First-principles data

[GGA-PBEsol] fcc Cu: polycrystalline shear wave velocity = 2.523 km/s, θ_D from the mean sound velocity = 375.4 K [observed: transverse speed of sound 2.25 km/s (polycrystal, ultrasonic), Debye temperature 347 K (compiled low-temperature limit)]
[GFN1-xTB (tight binding)] ordered Si0.5Ge0.5 (No. 44): polycrystalline shear wave velocity = 3.303 km/s, θ_D from the mean sound velocity = 384.5 K
[PBE+D4] Al3P2As (Imm2): polycrystalline shear wave velocity = 4.022 km/s, θ_D from the mean sound velocity = 481.9 K
[revPBE] Sn3SiO8 (Immm): polycrystalline shear wave velocity = 3.552 km/s, θ_D from the mean sound velocity = 517.7 K
[LDA] NbC (Fm-3m), on the lattice of HfC: polycrystalline shear wave velocity = 4.896 km/s, θ_D from the mean sound velocity = 701.5 K [observed: unstrained NbC (NaCl type, Fm-3m): Debye temperature 637 K (298 K, diffraction, X-ray Debye-Waller factors)]
[GGA-PBE] Al6PAs3Sb2 (P3m1): polycrystalline shear wave velocity = 3.099 km/s, θ_D from the mean sound velocity = 350.0 K
[GGA-PBE] B-type Y2O3: polycrystalline shear wave velocity = 3.426 km/s, θ_D from the mean sound velocity = 473.5 K [observed: Y2O3 (Ia-3): transverse speed of sound 3.712 km/s (polycrystal, 99.7% dense, ultrasonic); Y2O3 (cubic, Ia-3): Debye temperature 465 K (single crystal)]
[PET-MAD-S 1.6 (machine-learned potential)] CsRbNaScF6 (No. 131): polycrystalline shear wave velocity = 2.399 km/s, θ_D from the mean sound velocity = 312.7 K
[MACE-MPA-0 (machine-learned potential)] SnSiGe2O8 (No. 15): polycrystalline shear wave velocity = 4.676 km/s, θ_D from the mean sound velocity = 718.9 K
[GGA-PBEsol] TaTiW2 (No. 47): polycrystalline shear wave velocity = 2.141 km/s, θ_D from the mean sound velocity = 284.5 K
[GGA-PBEsol] ordered InP0.8As0.2 (No. 82): polycrystalline shear wave velocity = 2.507 km/s, θ_D from the mean sound velocity = 281.4 K
[GGA-PBE] ZrTa2 (No. 69): polycrystalline shear wave velocity = 1.798 km/s, θ_D from the mean sound velocity = 223.7 K
[GGA-PBEsol] NbMo (No. 65): polycrystalline shear wave velocity = 2.938 km/s, θ_D from the mean sound velocity = 386.8 K [observed: Nb0.5Mo0.5 (alloy, bcc, Im-3m): Debye temperature 380 K (calorimetric)]
[GGA-PBEsol] SnSi5C6 (No. 157): polycrystalline shear wave velocity = 6.271 km/s, θ_D from the mean sound velocity = 921.8 K
[r²SCAN+rVV10] fcc La: polycrystalline shear wave velocity = 1.344 km/s, θ_D from the mean sound velocity = 135.8 K [observed: Debye temperature 142 K (β, low temperature limit); La (α, P63/mmc): transverse speed of sound 1540 m/s]
[optB88-vdW] GaAlPSb (No. 25): polycrystalline shear wave velocity = 3.018 km/s, θ_D from the mean sound velocity = 339.4 K